Computed values

At the DFT (r2SCAN) level, rhombohedral ordered Mg0.4Hg0.2Zn0.4O [R3m] (P = 3 GPa) shows a volume per atom of 12 Å³/atom. At the DFT (PBEsol) level, cubic BaMgZnAl [F-43m] (P = 1.5 GPa) shows a volume per atom of 24 Å³/atom. At the DFT (r2SCAN) level, cubic Sc3GaO [Pm-3m] shows a volume per atom of 16 Å³/atom. According to optB86b-vdW, cubic IrAg7 [Fm-3m] (+3% (001) biaxial strain) has a volume per atom of 17 Å³/atom. At the DFT (r2SCAN) level, TiTaWAl [F-43m] shows a volume per atom of 16 Å³/atom. At the DFT (PBEsol) level, tetragonal zinc monoselenide [I4/m] shows a volume per atom of 27 Å³/atom. Measurements on ZnSe (F-43m) find a volume of 22.76 Å³/atom (diffraction). At the DFT (PBEsol) level, tetragonal V2Cu3 [I4/mmm] shows a volume per atom of 12 Å³/atom. At the HSEsol level, tetragonal Co5PtNi2 [I4/mmm] shows a volume per atom of 12 Å³/atom. According to DFT (PBEsol), orthorhombic Sr2HfS4 [Pbam] (uniaxially strained by +1% along [010]) has a volume per atom of 24 Å³/atom. At the vdW-DF level, trigonal ZrAg5O3 [P31m] shows a volume per atom of 17 Å³/atom. At the r²SCAN+rVV10 level, monoclinic PtPdSe4 [P21/c] (+1.5% (001) biaxial strain) shows a volume per atom of 23 Å³/atom. According to rVV10, orthorhombic diantimony triselenide (uniaxially strained by -1% along [001]) has a volume per atom of 29 Å³/atom. In experiments on unstrained Sb2Se3 (Pnma), the volume is 26.92 Å³/atom (diffraction). At the DFT (PBEsol) level, trigonal ordered BeCdS1.5Se0.5 [P3m1] shows a volume per atom of 20 Å³/atom. At the DFT (r2SCAN) level, CrB-type YSi [Cmcm] (-1.5% uniaxial strain along [010]) shows a volume per atom of 21 Å³/atom. According to DFT (r2SCAN), cubic CoNi [Pm-3m] has a volume per atom of 11 Å³/atom. According to DFT-LDA, monoclinic BiPTe2S [P2/m] has a volume per atom of 27 Å³/atom. At the PET-MAD-S 1.6 (machine-learned potential) level, ZnGa2SnAs4 [I-42m] shows a volume per atom of 24 Å³/atom. According to DFT (r2SCAN), orthorhombic V5Cu [Cmmm] has a volume per atom of 13 Å³/atom. According to DFT (r2SCAN), rhombohedral Zr2AlC [R3m] has a volume per atom of 17 Å³/atom. At the DFT (PBEsol) level, SrCaCu2Si2 [P4mm] shows a volume per atom of 20 Å³/atom. According to hybrid DFT (HSE06), hexagonal ordered CaCuAs0.5Sb0.5 [P-6m2] has a volume per atom of 22 Å³/atom. At the DFT (PBEsol) level, trigonal TiTa2V3C3 [P3m1] shows a volume per atom of 12 Å³/atom. At the r²SCAN+rVV10 level, tetragonal RuRh4Co5 [P4/mmm] shows a volume per atom of 13 Å³/atom. According to hybrid DFT (HSE06), rhombohedral Ba2LaRuO6 [R-3] (uniaxially strained by +1% along [0001]) (remark: not the ground state) has a volume per atom of 16 Å³/atom. In the lab, unstrained Ba2LaRuO6 (P-1) shows a volume of 15.59 Å³/atom (diffraction).